Simulation summary

Crystal  Space group  System  measured  Method  Remark  Result
CsSbS2  P2_1/c, #14  -  -  RPBE  -  theoretical band gap Eg 2.05 eV
iridium triantimonide  Im-3, #204  -  volume 24.76 Å³/atom (diffraction)  GGA-PBE  -  volume 25.9 Å^3/atom
tetraindium tritelluride  Pnnm, #58  -  formation enthalpy -235.5 kJ/mol, or -0.3487 eV/atom (powder, 298.15 K, bomb calorimetry of the reaction with Te to InTe)  MS2  -  ΔEf -0.25 eV atom⁻¹
Ga2SnGeS6  Fdd2, #43  -  a = 7.229, b = 45.366, c = 11.607 Å (298 K, diffraction, on the paper's own axes)  r²SCAN+D3  -  lattice parameter a 7.180 Å; b lattice parameter 45.401 Å; c 11.634 Å
W5B21  P6_3/m, #176  -  -  r²SCANh  -  lattice parameter a 8.953 Å; c 6.329 Å
K3Nb2AsSe11  Cc, #9  -  -  MS2  -  ΔEf -0.79 eV atom⁻¹
terbium indate  P6_3cm, #185  -  a = 6.319, c = 12.295 Å (hexagonal YMnO3 type)  vdW-DF2  -  lattice parameter a 6.478 Å; c 12.600 Å
cubic CsSnCl3  Pm-3m  on the r2SCAN+rVV10 structure  band gap 2.83 eV (cubic perovskite, powder, 300 K, UV-visible diffuse reflectance)  HSE06 with spin-orbit coupling  -  theoretical minimum direct band gap 0.78 eV
Cs2CuNbSe4  Fddd, #70  -  a = 5.804, b = 14.486, c = 25.418 Å (293 K, diffraction, on the paper's own axes)  rVV10  -  lattice parameter a 5.845 Å; b lattice parameter 14.517 Å; c 25.262 Å
orthorhombic YFeO3  Pnma  -  -  PBEsol+U, on the crystal relaxed again in that  the highest polar mode's  Γ-point TO mode frequency 545 1/cm
NaV2O4  C2/c, #15  -  volume 11.58 Å³/atom (293 K, diffraction)  GGA-PBEsol  -  volume 11.2 Å^3/atom
Sm2Ti2O5S2  I4/mmm, #139  -  band gap 2.1 eV  B3LYP  4f levels left out  theoretical minimum direct band gap 2.26 eV
CsTmZnTe3  Cmcm, #63  -  a = 4.347, b = 16.712, c = 11.516 Å (153 K, diffraction, on the paper's own axes)  r²SCANh  -  lattice parameter a 4.380 Å; b lattice parameter 17.090 Å; c 11.586 Å
A15 niobium-germanium  -  -  -  SCAN  -  magnetization M 0.00 μB/atom
B1 silver bromide  -  -  C44 7.2 GPa (300 K)  SCAN  -  elastic stiffness coefficient c33 67.8 GPa; elastic stiffness coefficient c44 8.4 GPa; elastic stiffness coefficient c66 8.4 GPa
molybdenum sesquisulfide  P2_1/m, #11  -  -  rev-vdW-DF2  -  lattice parameter a 6.108 Å; b lattice parameter 3.189 Å; c 8.616 Å; β 102.56 degrees
KEuPSe4  P2_1/m, #11  -  volume 29.30 Å³/atom (173 K, diffraction)  revPBE  -  volume 32.9 Å^3/atom
Cs2ZnGe3S8  P2_1/c, #14  -  -  HSE06+D3  it relaxed far from the starting structure  theoretical minimum direct band gap 3.27 eV
Ca2N  R-3m  -  -  SCAN  -  ΔEf -0.90 eV atom⁻¹
spinel zinc cobaltite  -  -  ZnCo2O4 (Fd-3m): optical gap 2.26 eV (film, optical transmission)  revPBE+D3  -  theoretical band gap Eg 0.82 eV
B2 HfRh  -  -  formation enthalpy -191.6 kJ/mol, or -0.9929 eV/atom (experimental value quoted from Topor and Kleppa)  vdW-DF-cx  -  ΔEf -0.84 eV atom⁻¹
A15 Cr3Ga  Pm-3n  -  volume 12.58 Å³/atom (diffraction)  DFT-LDA  -  volume 11.3 Å^3/atom
Tl2SeO4  Pnma  -  formation enthalpy -635.8 kJ/mol (298.15 K, solubility measurements)  MS2  it relaxed far from the starting structure  ΔEf -0.81 eV atom⁻¹
Tl2Ba2CaCu2O8  I4/mmm  -  a = 3.855, c = 29.31 Å (Tl-2212, polycrystal, powder X-ray diffraction)  AM05  -  lattice parameter a 3.832 Å; c 29.932 Å
L21 Ni2MnIn  -  -  saturation moment per atom 1.11 μB (L2_1)  rev-vdW-DF2  -  magnetization M 1.04 μB/atom
Ti2SnC MAX phase  P63/mmc  -  bulk modulus 152 GPa (MAX phase)  MS2  -  bulk modulus B0 149 GPa
elpasolite cesium sodium bismuth chloride  -  -  optical gap 3.42 eV (UV-vis absorption)  MS2  -  theoretical band gap Eg 4.03 eV
tetragonal Mn2B  I4/mcm  -  -  r²SCAN  -  cohesive energy (Ec) 4.49 eV atom⁻¹
Na2Ti2Sb2O  I4/mmm, #139  -  a = 4.153, c = 16.56 Å (diffraction)  PBE+D3  -  lattice parameter a 4.105 Å; c 16.276 Å
zinc-blende CuCl  F-43m  -  static permittivity 7.5 (zincblende, clamped)  GGA-PBE  -  εs 9.3
potassium triniobate  Cmcm, #63  on the r2SCAN structure  optical gap 3.06 eV (solid-state synthesis, photocatalyst powder)  GLLB-SC  -  theoretical band gap Eg 5.06 eV
cubic KTO  -  -  -  vdW-DF3-opt2  the highest polar mode's  Γ-point TO mode frequency 530 1/cm